MACE-MPA-0 (machine-learned potential) run on hafnia (HfO2) (Pbca) finished: volume per atom = 13.3 Å^3/atom; vs experiment: volume = 11.04 Å³/atom (diffraction)
rev-vdW-DF2 run on SiTe2 (P21/c) finished: volume per atom = 32.9 Å^3/atom